HSE06 hybrid DFT gives Ga_{Si} (site 3 of 4) in SnSi2N4 (Pm, #6) (1 in 8) a theoretical largest energy gap near the Fermi level of 2.758 eV, a theoretical E_gap (HOMO-LUMO) of 0.000 eV, a total magnetic moment per cell of 1 μB and a maximum site-projected spin moment of 0.209 μB.

HSE06 hybrid DFT gives V_{S} (q = 0) in Cu3NbS3Se (R3m, #160) (32-atom cell) a theoretical largest energy gap near the Fermi level of 1.964 eV and a theoretical E_gap (HOMO-LUMO) of 1.964 eV.

r2SCAN meta-GGA gives S_{Se} (site 1 of 4) in Zn3Ga2Se6 (R3, #146) (1 in 18) a theoretical largest energy gap near the Fermi level of 1.754 eV and a theoretical E_gap (HOMO-LUMO) of 1.754 eV.

DFT (PBEsol) gives Fe_{Ga} (6-fold site) in beta-gallium sesquioxide (C2/m, #12) (1 in 16) a theoretical largest energy gap near the Fermi level of 0.975 eV and a theoretical E_gap (HOMO-LUMO) of 0.975 eV. In the lab, undoped Ga2O3 (C2/m) shows a band gap of 4.9 eV (bulk).

PBE0-1/3 gives V_{O} (q = 0) (next to 3 Al and 1 Li) in spinel LiAl5O8 (56-atom cell) a theoretical largest energy gap near the Fermi level of 6.292 eV and a theoretical E_gap (HOMO-LUMO) of 6.292 eV.

r2SCAN meta-GGA gives InGa3Al2P6 (Pmm2, #25) a theoretical largest energy gap near the Fermi level of 1.796 eV and a theoretical E_gap (HOMO-LUMO) of 1.796 eV.

M11 predicts that Sb_{S} (next to 3 Cd and 1 Mg) in ordered Mg0.5Cd0.5S0.5Se0.5 (P3m1, #156) (1 in 8) has a theoretical largest energy gap near the Fermi level of 2.071 eV, a theoretical E_gap (HOMO-LUMO) of 0.000 eV, a total magnetic moment per cell of 1 μB and a maximum site-projected spin moment of 0.453 μB.

r2SCAN meta-GGA predicts that Cd_{Lu} in Lu2C3N6 (R-3c, #167) (1 in 8) has a theoretical largest energy gap near the Fermi level of 4.112 eV and a theoretical E_gap (HOMO-LUMO) of 0.000 eV.

HSE06 hybrid DFT gives a neutral Si-on-Ge antisite in Zn2GeSiN4 (Pm) (32-atom cell) a theoretical largest energy gap near the Fermi level of 2.234 eV and a theoretical E_gap (HOMO-LUMO) of 2.234 eV.

HSE06 hybrid DFT predicts that La substituting for Sr in SrNbNO2 (P4mm) (1 in 8) has a theoretical largest energy gap near the Fermi level of 2.682 eV and a theoretical E_gap (HOMO-LUMO) of 0.000 eV. Experimentally, undoped SrNbNO2 (phase not stated) has a band gap of 1.8 eV.

r2SCAN meta-GGA gives Cu2ZnGeS2Se2 (Fmm2, #42) a theoretical largest energy gap near the Fermi level of 0.401 eV and a theoretical E_gap (HOMO-LUMO) of 0.401 eV. Measurements on Cu2ZnGeS2Se2 (alloy, I-4) find a band gap of 1.69 eV (film, external quantum efficiency edge).

BEEF-vdW gives Bi substituting for Ge in YAlGeO5 (Pbam) (1 in 4) a theoretical largest energy gap near the Fermi level of 1.831 eV and a theoretical E_gap (HOMO-LUMO) of 0.000 eV.